Simulation summary

Compound	Symmetry	System	Functional	Remark	Result	lab value
Al3B2As5	R3m, no. 160	-	r2SCAN meta-GGA	-	lowest zone-center optical phonon frequency (negative if imaginary) 56.63 cm^-1	-
Ag-Cu-Sn compound AgCu2Sn2	P-6m2, no. 187	-	GGA-PBEsol	-	lowest zone-center optical phonon frequency (negative if imaginary) -49.41 cm^-1	-
titanium zirconium tin sulfide TiZrSnS6	Cm, no. 8	-0.8% biaxial strain in the (001) plane	r2SCAN+D3(BJ)	-	lowest zone-center optical phonon frequency (negative if imaginary) 38.12 cm^-1	-
Co-Ni-Cu-Sn compound CoNi3Cu2Sn2	Fmmm, no. 69	at 6 GPa	r2SCAN meta-GGA	-	lowest zone-center optical phonon frequency (negative if imaginary) 78.37 cm^-1	-
Mg-Ga-Bi compound MgGaBi	F-43m, no. 216	-	PET-OMat-S (machine-learned potential)	-	lowest zone-center optical phonon frequency (negative if imaginary) 60.80 cm^-1	-
cadmium tantalum niobium nitride Cd4TaNbN6	C2, no. 5	-	HISS	-	lowest zone-center optical phonon frequency (negative if imaginary) 62.23 cm^-1	-
Sn5SSe2Te2	I4mm, no. 107	-	GGA-PBEsol	-	lowest zone-center optical phonon frequency (negative if imaginary) -67.54 cm^-1	-
CaSn2Bi	P4/mmm	-	MACE-MPA-0 (machine-learned potential)	-	lowest zone-center optical phonon frequency (negative if imaginary) 23.47 cm^-1	-
InN	F-43m	+1.2% biaxial strain in the (001) plane	r2SCAN meta-GGA	-	lowest zone-center optical phonon frequency (negative if imaginary) 443.5 cm^-1; κ_l,avg (300 K) 117.4 W/m-K; in-plane (⊥ c) lattice thermal conductivity at 300 K 117.7 W/m-K; lattice thermal conductivity κ_L along c at 300 K 116.9 W/m-K; orientation-averaged phonon thermal conductivity at 300 K for isotopically pure material 119.0 W/m-K	unstrained InN (P63mc): thermal conductivity 120 W/(m K) (295 K), thermal conductivity 1.2 W/(cm K), or 120 W/(m K)
Si4GeC3	P-43m, no. 215	-0.8% biaxial strain in the (001) plane	r2SCAN meta-GGA	-	lowest zone-center optical phonon frequency (negative if imaginary) 215.6 cm^-1	-
Sr-Ca-Ga compound SrCa2Ga	P4/mmm, no. 123	-	GGA-PBEsol	-	lowest zone-center optical phonon frequency (negative if imaginary) 57.08 cm^-1; ρ_ph(300 K) in the ab plane 38.78 μΩ cm; c-axis ρ_e-ph at 300 K 29.14 μΩ cm; electron-phonon interaction constant lambda 0.344; electron mean free path (EMFP) at 300 K 5.282 nm	-
Cs2AgRhH6	P-3m1	-	PET-OMAD-S (machine-learned potential)	-	lowest zone-center optical phonon frequency (negative if imaginary) 29.89 cm^-1	-
Cd-Y-Ag compound CdY2Ag	P4/mmm, no. 123	+1.2% biaxial strain in the (001) plane	MACE-MPA-0 (machine-learned potential)	-	lowest zone-center optical phonon frequency (negative if imaginary) 76.54 cm^-1	-
platinum sulfide PtS	P4_2/m, no. 84	+1.5% biaxial strain in the (001) plane	GGA-PBEsol	-	lowest zone-center optical phonon frequency (negative if imaginary) 68.53 cm^-1	-
stannite Cu2ZnSnSe4	-	+2% biaxial strain in the (110) plane	PET-OMAD-S (machine-learned potential)	-	lowest zone-center optical phonon frequency (negative if imaginary) 59.90 cm^-1	-
NaN3	I4/mcm	-	vdW-DF-cx	-	lowest zone-center optical phonon frequency (negative if imaginary) 119.7 cm^-1	-
scandium gallium nitride ScGaN2	R-3m, no. 166	+1% uniaxial strain along [0001]	r2SCAN meta-GGA	doubtful: the pseudopotential, basis or grid may have caused an error	lowest zone-center optical phonon frequency (negative if imaginary) 120.3 cm^-1	-
stannite Cu2ZnGeS4	-	-1% biaxial strain in the (001) plane	r2SCAN meta-GGA	-	lowest zone-center optical phonon frequency (negative if imaginary) 82.72 cm^-1	-
spinel Sn3N4	Fd-3m	-	r2SCAN meta-GGA	-	lowest zone-center optical phonon frequency (negative if imaginary) 106.2 cm^-1; κ_l,avg (300 K) 43.73 W/m-K; orientation-averaged phonon thermal conductivity at 300 K for isotopically pure material 46.67 W/m-K	-
copper aluminum gallium sulfide Cu2AlGaS4	I-4, no. 82	-	r2SCAN meta-GGA	-	lowest zone-center optical phonon frequency (negative if imaginary) 83.02 cm^-1	-
strontium silver lead chloride SrAg2PbCl6	R-3, no. 148	-	HSE06 hybrid DFT	-	lowest zone-center optical phonon frequency (negative if imaginary) 15.29 cm^-1	-
Sc2SiO5	Cmc21	-	GGA-PBEsol	-	lowest zone-center optical phonon frequency (negative if imaginary) 129.9 cm^-1; ε_∞ (isotropic average) 3.983; long-wavelength index of refraction (isotropic average) 1.996	Sc2SiO5 (monoclinic C2/c): refractive index 1.84 (single crystal, middle principal value)
Au2In	I4/mmm	-	MACE-MPA-0 (machine-learned potential)	-	lowest zone-center optical phonon frequency (negative if imaginary) 68.00 cm^-1	-
hafnium gallium carbide Hf5Ga2C3	R-3m, no. 166	-	GGA-PBEsol	-	lowest zone-center optical phonon frequency (negative if imaginary) 47.81 cm^-1	-
Sn4SiGe3	Cm, no. 8	-	GGA-PBEsol	-	lowest zone-center optical phonon frequency (negative if imaginary) 36.33 cm^-1	-
barium silver silicide BaAg2Si2	I4/mmm, no. 139	+2% biaxial strain in the (110) plane, other dimensions held	HSE06 hybrid DFT	-	lowest zone-center optical phonon frequency (negative if imaginary) 64.08 cm^-1	-
Cs4H4TeS3	Cm, no. 8	on the lattice of Rb4H4TeS3	r2SCAN meta-GGA	-	lowest zone-center optical phonon frequency (negative if imaginary) 10.79 cm^-1	-
cesium rubidium telluride Cs3RbTe2	P-4m2, no. 115	+0.75% biaxial strain in the (001) plane	r2SCAN meta-GGA	-	lowest zone-center optical phonon frequency (negative if imaginary) 37.05 cm^-1; ε_∞ (isotropic average) 3.265; long-wavelength index of refraction (isotropic average) 1.807; optical birefringence (extraordinary minus ordinary) -0.003	-
Zr2PdNiZn2In2	P-4m2, no. 115	-	GGA-PBEsol	-	lowest zone-center optical phonon frequency (negative if imaginary) 47.81 cm^-1	-
cobalt indium germanide Co2InGe2	P-3m1, no. 164	-	r2SCAN meta-GGA	-	lowest zone-center optical phonon frequency (negative if imaginary) 87.57 cm^-1	-
silver arsenide Ag3As	Pm-3m, no. 221	-	GGA-PBEsol	-	lowest zone-center optical phonon frequency (negative if imaginary) -68.60 cm^-1; ε_∞ (isotropic average) 7.242; long-wavelength index of refraction (isotropic average) 2.691; optical birefringence (extraordinary minus ordinary) 0.000	-
Mn2AlGe	I4mm	+1% uniaxial strain along [110]	GGA-PBEsol	-	lowest zone-center optical phonon frequency (negative if imaginary) 110.5 cm^-1	-